We ran DFT (PBE) on SiGeN₂O (P2₁) and found that its energy of formation is -1.05 eV per atom. When an I_{S} center (next to 1 Hf and 2 Sn) in HfSnS₄ (Imma) (1 in 16) is calculated with DFT (PBE), the theoretical gap between filled and empty levels is 0.000 eV. When the (100) surface of Nb3B2 (P4/mbm) (6.2 Å film) is calculated with DFT (PBE), the mean distance to the nearest neighbour is 2.135 Å, the distance between the film's outermost nuclei is 4.930 Å and the shortest distance between two atoms is 1.758 Å. We ran DFT (PBEsol) on a CuO(101) slab (P4₂/mmc) (5.0 Å film) and found that its work function is 5.62 eV. Experiment gives CuO (tenorite, C2/c) a work function of 5.3 eV. We ran DFT-LDA on the (110) surface of TiAu2 (I4/mmm) (9.7 Å film) and found that its work function is 5.02 eV. When a HfSiSe(100) slab (P4/nmm) (5.4 Å film) is calculated with r2SCAN meta-GGA, the work function is 4.51 eV. We ran DFT (PBE) on ordered Al₀.₅Ga₁.₅AsN (Fmm2) and found that its theoretical band gap is 0.00 eV. When the (11-20) surface of LiBaBi (P-6m2) (12.1 Å film) is calculated with DFT (PBE), the ionization potential is 2.95 eV. We ran DFT (PBE) on the (101) surface of tetragonal BaFe2As2 (I4/mmm) (3.8 Å film) (remark: doubtful) and found that its work function is 4.24 eV. In experiments on BaFe2As2 (122-type iron arsenide, I4/mmm), the work function is 1.8 eV ((001) face, photoemission spectroscopy). When a Ga_{In}[0] center in ordered In₀.₅Ga₀.₅N (P-4m2) (32-atom cell, from the pure elements) is calculated with DFT (PBE), the defect formation energy is -1.08 eV. We ran r2SCAN meta-GGA on GaSc2Al3N6 (Amm2) and found that its theoretical widest gap near the Fermi level is 2.096 eV and its theoretical gap between filled and empty levels is 2.096 eV. When a 2D sheet of TaMoS₄ (Cm) (1 layer) is calculated with PBE+D3(BJ), the mean distance to the nearest neighbour is 2.428 Å, the height between the outermost atoms is 3.138 Å, the lattice constant a is 3.246 Å and the lattice constant b is 5.627 Å. When a Sb_{P}[0] center in ordered AlP₀.₅Sb₀.₅ (P-4m2) (32-atom cell, from the pure elements) is calculated with revPBE+D3(BJ) (remark: doubtful: it includes the strain energy of another functional's geometry), the defect formation energy is 0.46 eV. When ordered K₀.₅Li₀.₅BiO₃ (R32) is calculated with MACE-MPA-0 (machine-learned potential), the energy of formation is -1.24 eV per atom. We ran PBE+D3(BJ) on ordered Ga₀.₂₅Al₀.₇₅As (P2/m) and found that its density of states within about 0.4 eV of the Fermi level is 0.320 states/eV per atom. When a NbBSi₂(11-20) slab (R3m) (6.2 Å film) is calculated with DFT (PBEsol), the density of states within about 0.2 eV of the Fermi level is 0.283 states/eV per atom. When a v_{Mg}[0] center in B2 MgAu (Pm-3m) (32-atom cell, Mg-rich) is calculated with DFT (PBEsol), the defect formation energy is 1.99 eV. When GeSeS (Cc) is calculated with optB88-vdW, the mean electron mass is 0.37 electron masses. When a film with its surfaces parallel to the (110) planes of HgSe (about 9 Å thick, with S for the outermost Se) is calculated with DFT-LDA, the electron affinity is 5.07 eV. When TiVO₃ (R3c) is calculated with DFT (PBE), the lattice constant a is 5.001 Å, the lattice constant c is 14.20 Å, the density is 4.756 g/cm³, the mean distance to the nearest neighbour is 1.986 Å and the mean distance from Ti to its 6 nearest neighbours is 2.036 Å. When a Ga₃PAs₂(10-10) slab (P6₃mc) (10.2 Å film) is calculated with DFT (PBEsol), the electron affinity is 3.98 eV. When a Si_{Ti}[0] center in TiSi (Cmmm) (32-atom cell, Si-rich) is calculated with DFT (PBEsol), the defect formation energy is -0.04 eV. We ran DFT (PBEsol) on the (010) surface of VCoSi (Pnma) (7.0 Å film) and found that its mean distance to the nearest neighbour is 2.280 Å, its distance between the film's outermost nuclei is 5.737 Å and its shortest distance between two atoms is 2.198 Å. We ran MACE-MPA-0 (machine-learned potential) on an ordered Ge₀.₅Si₀.₅O₂(010) slab (Cmmm) (6.1 Å film) and found that its surface energy is 0.81 J/m².